We ran DFT (r2SCAN) on GeC (space group P-4m2) and found that its calculated density is 5.623 g cm⁻³, its nearest-neighbor distance averaged over all atoms is 1.907 Å, its unit cell dimension a is 3.217 Å, its c-axis length is 9.661 Å and its average distance from the Ge site to its 2 nearest neighbors is 1.964 Å. We ran DFT (r2SCAN) on Al3 Ni2 Rh1 (space group P3m1) and found that its calculated density is 6.377 g cm⁻³, its nearest-neighbor distance averaged over all atoms is 2.459 Å, its unit cell dimension a is 2.740 Å, its c-axis length is 12.06 Å and its average distance from the Rh site to its 12 nearest neighbors is 2.664 Å. When Al3 As4 In3 Sb2 (space group P3m1) is calculated with DFT (r2SCAN), the calculated density is 4.819 g cm⁻³, the nearest-neighbor distance averaged over all atoms is 2.570 Å, the unit cell dimension a is 4.287 Å, the c-axis length is 20.98 Å and the average distance from the Sb site to its 4 nearest neighbors is 2.671 Å. When Al1 Co5 (space group P4/mmm) is calculated with DFT (PBEsol), the calculated density is 8.251 g cm⁻³, the nearest-neighbor distance averaged over all atoms is 2.424 Å, the unit cell dimension a is 2.574 Å, the c-axis length is 9.768 Å and the average distance from the Co site to its 12 nearest neighbors is 2.482 Å. When Cu2 Fe3 (space group P-3m1) is calculated with DFT (PBEsol), the calculated density is 7.694 g cm⁻³, the nearest-neighbor distance averaged over all atoms is 2.358 Å, the unit cell dimension a is 3.904 Å, the c-axis length is 4.818 Å and the average distance from the Cu site to its 11 nearest neighbors is 2.479 Å. When C12H16NiO2Se8 (space group P-1) is calculated with rVV10, the calculated density is 2.818 g cm⁻³, the nearest-neighbor distance averaged over all atoms is 1.343 Å, the unit cell dimension a is 8.073 Å, the cell length b is 8.500 Å, the c-axis length is 8.575 Å and the average first-shell bond length around the Se site is 1.946 Å. When Bi1 Ni1 Tb1 (space group F-43m) is calculated with DFT (PBEsol), the calculated density is 10.83 g cm⁻³, the nearest-neighbor distance averaged over all atoms is 2.769 Å, the unit cell dimension a is 6.395 Å and the average distance from the Tb site to its 4 nearest neighbors is 2.769 Å. Experimentally, it has a = 6.413 Å (polycrystal, powder X-ray diffraction). We ran r²SCAN+rVV10 on S1 Se9 Sn3 V2 (space group P3m1) and found that its calculated density is 5.592 g cm⁻³, its nearest-neighbor distance averaged over all atoms is 2.618 Å, its unit cell dimension a is 3.691 Å, its c-axis length is 30.22 Å and its average distance from the V site to its 6 nearest neighbors is 2.558 Å. When C3 Ta3 Ti1 W2 (space group P3m1) is calculated with DFT (r2SCAN), the calculated density is 13.94 g cm⁻³, the nearest-neighbor distance averaged over all atoms is 2.152 Å, the unit cell dimension a is 3.077 Å, the c-axis length is 14.45 Å and the average distance from the Ti site to its 3 nearest neighbors is 2.137 Å. We ran r²SCAN+D3(BJ) on ZnSc2Se4 (space group R3m) and found that its calculated density is 4.462 g cm⁻³, its nearest-neighbor distance averaged over all atoms is 2.534 Å, its unit cell dimension a is 4.065 Å, its c-axis length is 36.77 Å and its average first-shell bond length around the Sc site is 2.655 Å. When Ag2 Bi2 Cu1 Fe1 O8 (space group P-4) is calculated with DFT (PBEsol), the calculated density is 7.184 g cm⁻³, the nearest-neighbor distance averaged over all atoms is 1.950 Å, the unit cell dimension a is 5.587 Å and the average distance from the Bi site to its 4 nearest neighbors is 2.296 Å. We ran r²SCAN+D3(BJ) on TaZr2S2Se4 (space group P3m1) and found that its calculated density is 5.739 g cm⁻³, its nearest-neighbor distance averaged over all atoms is 2.625 Å, its unit cell dimension a is 3.553 Å, its c-axis length is 19.68 Å and its average distance from the Zr site to its 6 nearest neighbors is 2.671 Å. When bcc Sn (space group Im-3m) is calculated with DFT (r2SCAN), the calculated density is 7.350 g cm⁻³, the nearest-neighbor distance averaged over all atoms is 3.266 Å, the unit cell dimension a is 3.771 Å and the minimum pair distance r_min around Sn sites is 3.266 Å. Experimentally, Sn (I41/amd) has a density of 7304 kg/m³, or 7.304 g/cm³ (293 K). We ran DFT (r2SCAN) on Co2 Ga3 Zr3 (space group P-62m) and found that its calculated density is 7.501 g cm⁻³, its nearest-neighbor distance averaged over all atoms is 2.645 Å, its unit cell dimension a is 6.830 Å, its c-axis length is 3.292 Å and its average distance from the Ga site to its 12 nearest neighbors is 2.932 Å. When Mo1 Ni1 Ti3 V3 (space group R-3) is calculated with DFT (r2SCAN), the calculated density is 6.491 g cm⁻³, the nearest-neighbor distance averaged over all atoms is 2.443 Å, the unit cell dimension a is 6.852 Å, the c-axis length is 17.03 Å and the average distance from the Ni site to its 12 nearest neighbors is 2.706 Å. When Al1 Y3 (space group Pm-3m) is calculated with DFT (PBEsol), the calculated density is 4.656 g cm⁻³, the nearest-neighbor distance averaged over all atoms is 3.333 Å, the unit cell dimension a is 4.714 Å and the average first-shell bond length around the Y site is 3.333 Å.